First-principles data

Formula, Space group, Case, Method, Result, experiment
Zn₂BeCrN₄, I4̄, compare: mixture, GGA-PBEsol, V_PBEsol 9.99 Å³/atom; formation energy calculated with the PBEsol functional -0.415 eV atom⁻¹, -
TiVC₂, I4₁/amd, compare: mixture, GGA-PBEsol, V_PBEsol 9.27 Å³/atom; formation energy calculated with the PBEsol functional -0.717 eV atom⁻¹, -
LiBPO₄F, P2₁, compare: mixture, GGA-PBEsol, V_PBEsol 11.65 Å³/atom; formation energy calculated with the PBEsol functional -2.514 eV atom⁻¹, -
Na2LiAlH6, Fm-3m, compare: elements, GGA-PBEsol, V_PBEsol 9.66 Å³/atom; formation energy calculated with the PBEsol functional -0.246 eV atom⁻¹, -
K₂GdCuMo₂O₁₀, P1̄, compare: mixture, GGA-PBEsol, V_PBEsol 15.13 Å³/atom; formation energy calculated with the PBEsol functional -2.099 eV atom⁻¹; maximum local magnetic moment (PBEsol) 6.80 μ_B, -
CsBrO₄, I4₁/amd, compare: mixture, GGA-PBEsol, V_PBEsol 20.13 Å³/atom; formation energy calculated with the PBEsol functional -0.466 eV atom⁻¹, volume = 20.42 Å³/atom (diffraction)
LiPtAl₂, Fm3̄m, compare: mixture, GGA-PBEsol, V_PBEsol 13.76 Å³/atom; formation energy calculated with the PBEsol functional -0.829 eV atom⁻¹, volume = 13.44 Å³/atom (diffraction)
Na₂S, Pnma, compare: structure, GGA-PBEsol, V_PBEsol 21.02 Å³/atom; formation energy calculated with the PBEsol functional -1.043 eV atom⁻¹, "Na2S (Fm-3m): volume = 23.39 Å³/atom (diffraction), formation enthalpy = -364.8 kJ/mol (298 K)"
Ra2BaPtPo2, P-3m1, compare: mixture, GGA-PBEsol, V_PBEsol 41.37 Å³/atom; formation energy calculated with the PBEsol functional -1.102 eV atom⁻¹, -
MgCN2, R-3m, compare: mixture, GGA-PBEsol, V_PBEsol 10.86 Å³/atom; formation energy calculated with the PBEsol functional -0.656 eV atom⁻¹, formation enthalpy = -61 kcal/mol (298 K)
L12 La₃In, -, compare: elements, GGA-PBEsol, V_PBEsol 30.61 Å³/atom; formation energy calculated with the PBEsol functional -0.325 eV atom⁻¹; maximum local magnetic moment (PBEsol) 0.00 μ_B, volume = 32.88 Å³/atom (diffraction)
GdTa₄C₅, R3̄m, compare: mixture, GGA-PBEsol, V_PBEsol 11.71 Å³/atom; formation energy calculated with the PBEsol functional -0.610 eV atom⁻¹; maximum local magnetic moment (PBEsol) 6.79 μ_B, -
Hf₂S, P6₃/mmc, compare: mixture, GGA-PBEsol, V_PBEsol 18.85 Å³/atom; formation energy calculated with the PBEsol functional -1.109 eV atom⁻¹, -
SrCa₂Zr₂O₇, Cmc2₁, compare: mixture, GGA-PBEsol, V_PBEsol 13.70 Å³/atom; formation energy calculated with the PBEsol functional -3.306 eV atom⁻¹, -
Co₂IO₆, P312, compare: mixture, GGA-PBEsol, V_PBEsol 10.16 Å³/atom; formation energy calculated with the PBEsol functional -0.639 eV atom⁻¹; maximum local magnetic moment (PBEsol) 2.36 μ_B, -
ScMgIn, P3m1, compare: mixture, GGA-PBEsol, V_PBEsol 21.58 Å³/atom; formation energy calculated with the PBEsol functional -0.317 eV atom⁻¹, -